Simulation summary

Task: estimate the r2SCAN+rVV10 result for GeRu2Te (Pmc21, #26).
Answer: site magnetic moment (max.) 0.31 μB, magnetic polarization J 0.01 T and modulus of the electron spin polarization P(EF) 58 %

Q: What does r2SCAN give for CoMo2 (I4/mcm, #140)?
A: The site magnetic moment (max.) is 0.77 μB, the magnetic polarization J is 0.00 T, the modulus of the electron spin polarization P(EF) is 0.00 % and the energetic preference for ferromagnetism over the lowest-lying alternative ordering is -12 meV per magnetic atom.

Q: What does r2SCAN give for Mo6PbS8 Chevrel phase (remark: the magnetic order is undecided)?
A: The site magnetic moment (max.) is 0.12 μB, the magnetic polarization J is 0.06 T, the modulus of the electron spin polarization P(EF) is 11 % and the energetic preference for ferromagnetism over the lowest-lying alternative ordering is 1 meV per magnetic atom.

Task: estimate the r2SCAN+U result for Nb4O5V (P4mm, #99) (remark: the magnetic order is undecided).
Answer: site magnetic moment (max.) 1.79 μB, magnetic polarization J 0.00 T, modulus of the electron spin polarization P(EF) 0.00 % and energetic preference for ferromagnetism over the lowest-lying alternative ordering -207 meV per magnetic atom

Task: estimate the r2SCAN+U result for ZnCrTeO6 (P42nm).
Answer: site magnetic moment (max.) 1.78 μB, magnetic polarization J 0.25 T and energetic preference for ferromagnetism over the lowest-lying alternative ordering 6 meV per magnetic atom

Task: estimate the r2SCAN result for CO3Ti4 (Pm-3m, #221) (remark: the magnetic order is undecided).
Answer: site magnetic moment (max.) 0.72 μB, magnetic polarization J 0.00 T, modulus of the electron spin polarization P(EF) 0.00 % and energetic preference for ferromagnetism over the lowest-lying alternative ordering -4 meV per magnetic atom

Q: What does r2SCAN+U give for CaCu7O8 (P42/m)?
A: The site magnetic moment (max.) is 0.67 μB, the magnetic polarization J is 0.07 T and the energetic preference for ferromagnetism over the lowest-lying alternative ordering is -53 meV per magnetic atom.

Task: estimate the r2SCAN+U result for MnSnGeO5 (Pnma).
Answer: site magnetic moment (max.) 4.25 μB, magnetic polarization J 0.00 T and energetic preference for ferromagnetism over the lowest-lying alternative ordering -7.7 meV per magnetic atom

Q: What does r2SCAN+U give for IrMn7O16 (Cmmm, #65) (remark: the magnetic order is undecided)?
A: The site magnetic moment (max.) is 2.76 μB, the magnetic polarization J is 0.71 T, the modulus of the electron spin polarization P(EF) is 92 % and the energetic preference for ferromagnetism over the lowest-lying alternative ordering is -4 meV per magnetic atom.

Task: estimate the r2SCAN+U result for AuCuO6Pt2 (Cmmm, #65) (remark: the magnetic order is undecided).
Answer: site magnetic moment (max.) 0.07 μB, magnetic polarization J 0.05 T and modulus of the electron spin polarization P(EF) 15 %

Q: What does r2SCAN give for ScMn6Si6 (P6/mmm)?
A: The site magnetic moment (max.) is 2.21 μB, the magnetic polarization J is 0.00 T, the modulus of the electron spin polarization P(EF) is 0.00 % and the energetic preference for ferromagnetism over the lowest-lying alternative ordering is -12 meV per magnetic atom.

Q: What does r2SCANh give for Li8O6Tc (R-3, #148)?
A: The site magnetic moment (max.) is 1.79 μB, the magnetic polarization J is 0.00 T and the energetic preference for ferromagnetism over the lowest-lying alternative ordering is -3 meV per magnetic atom.

Q: What does r2SCAN give for BiMn2Te (I4/mmm, #139)?
A: The site magnetic moment (max.) is 4.15 μB, the magnetic polarization J is 0.00 T, the modulus of the electron spin polarization P(EF) is 0.00 % and the energetic preference for ferromagnetism over the lowest-lying alternative ordering is -129.3 meV per magnetic atom.

Q: What does r2SCAN give for TiVAl4B12 (P6/mmm) (remark: the magnetic order is undecided)?
A: The site magnetic moment (max.) is 0.76 μB, the magnetic polarization J is 0.04 T, the modulus of the electron spin polarization P(EF) is 18 % and the energetic preference for ferromagnetism over the lowest-lying alternative ordering is 5 meV per magnetic atom.

Q: What does r2SCAN give for CoZn3 (P63/mmc, #194)?
A: The site magnetic moment (max.) is 1.50 μB, the magnetic polarization J is 0.00 T, the modulus of the electron spin polarization P(EF) is 0.00 % and the energetic preference for ferromagnetism over the lowest-lying alternative ordering is -67 meV per magnetic atom.

Task: estimate the r2SCAN+rVV10 result for BaCsSr2 (Fm-3m, #225).
Answer: site magnetic moment (max.) 0.16 μB, magnetic polarization J 0.00 T, modulus of the electron spin polarization P(EF) 0.00 % and energetic preference for ferromagnetism over the lowest-lying alternative ordering -17 meV per magnetic atom

Q: What does r2SCAN give for Gd3Si2B2 (Immm) (remark: the magnetic order is undecided)?
A: The site magnetic moment (max.) is 7.28 μB, the magnetic polarization J is 2.13 T, the modulus of the electron spin polarization P(EF) is 23 % and the energetic preference for ferromagnetism over the lowest-lying alternative ordering is 1 meV per magnetic atom.

Task: estimate the r2SCAN result for Li3NiIr5Zn (Cm) (remark: the magnetic order is undecided).
Answer: site magnetic moment (max.) 0.22 μB, magnetic polarization J 0.00 T, modulus of the electron spin polarization P(EF) 0.00 % and energetic preference for ferromagnetism over the lowest-lying alternative ordering -0.2 meV per magnetic atom

Task: estimate the r2SCAN result for MnS2Zn (P-4m2, #115).
Answer: site magnetic moment (max.) 4.12 μB, magnetic polarization J 0.00 T and energetic preference for ferromagnetism over the lowest-lying alternative ordering -125 meV per magnetic atom

Task: estimate the r2SCAN+rVV10 result for CLa2N2Ru (Immm, #71) (remark: the magnetic order is undecided).
Answer: site magnetic moment (max.) 0.48 μB, magnetic polarization J 0.00 T, modulus of the electron spin polarization P(EF) 0.00 % and energetic preference for ferromagnetism over the lowest-lying alternative ordering -2 meV per magnetic atom

Task: estimate the r2SCAN+U result for BaCr2O4 (Pmmn, #59).
Answer: site magnetic moment (max.) 2.42 μB, magnetic polarization J 0.00 T and energetic preference for ferromagnetism over the lowest-lying alternative ordering -21 meV per magnetic atom

Q: What does HSE06 give for cubic perovskite MnO3Sr?
A: The site magnetic moment (max.) is 2.53 μB, the magnetic polarization J is 0.00 T and the energetic preference for ferromagnetism over the lowest-lying alternative ordering is -91 meV per magnetic atom.
Measurements on it find an ordered moment of 2.6 μB (for Mn, 77 K, neutron diffraction).

Q: What does r2SCAN+U give for CsMnO2 (I-42d, #122)?
A: The site magnetic moment (max.) is 3.38 μB, the magnetic polarization J is 0.62 T, the modulus of the electron spin polarization P(EF) is 100 % and the energetic preference for ferromagnetism over the lowest-lying alternative ordering is 74 meV per magnetic atom.

Q: What does r2SCAN give for CrLiO8Sb4 (P-4b2, #117) (remark: the magnetic order is undecided)?
A: The site magnetic moment (max.) is 2.40 μB, the magnetic polarization J is 0.17 T and the energetic preference for ferromagnetism over the lowest-lying alternative ordering is -1 meV per magnetic atom.

Q: What does r2SCAN+U give for FeK2O7V2 (P-421m, #113)?
A: The site magnetic moment (max.) is 3.33 μB, the magnetic polarization J is 0.00 T and the energetic preference for ferromagnetism over the lowest-lying alternative ordering is -2 meV per magnetic atom.

Task: estimate the r2SCAN+U result for K3NiO4 (Fmm2, #42).
Answer: site magnetic moment (max.) 2.08 μB, magnetic polarization J 0.43 T and energetic preference for ferromagnetism over the lowest-lying alternative ordering 2 meV per magnetic atom

Task: estimate the r2SCAN+U result for HfMoO4 (C2/m, #12).
Answer: site magnetic moment (max.) 1.15 μB, magnetic polarization J 0.00 T and energetic preference for ferromagnetism over the lowest-lying alternative ordering -4 meV per magnetic atom

Task: estimate the HSE06 result for Ag5Mn4Ga5CrTe15 (Cm).
Answer: site magnetic moment (max.) 4.50 μB and energetic preference for ferromagnetism over the lowest-lying alternative ordering -20 meV per magnetic atom

Task: estimate the HSE06+D3 result for KO2 (C2/c, #15) (remark: the magnetic order is undecided).
Answer: site magnetic moment (max.) 0.31 μB and magnetic polarization J 0.22 T

Task: estimate the r2SCAN result for Al7Fe3N10 (R3m, #160) (remark: the magnetic order is undecided).
Answer: site magnetic moment (max.) 3.23 μB and magnetic polarization J 0.00 T

Q: What does r2SCAN+U give for CeVO3 (P21/m) (remark: the magnetic order is undecided)?
A: The site magnetic moment (max.) is 1.68 μB, the magnetic polarization J is 0.09 T, the modulus of the electron spin polarization P(EF) is 26 % and the energetic preference for ferromagnetism over the lowest-lying alternative ordering is -2 meV per magnetic atom.

Q: What does r2SCAN give for Cu3Gd2Mn2Ni5 (R3m, #160)?
A: The site magnetic moment (max.) is 7.10 μB, the magnetic polarization J is 0.32 T, the modulus of the electron spin polarization P(EF) is 42 % and the energetic preference for ferromagnetism over the lowest-lying alternative ordering is -37 meV per magnetic atom.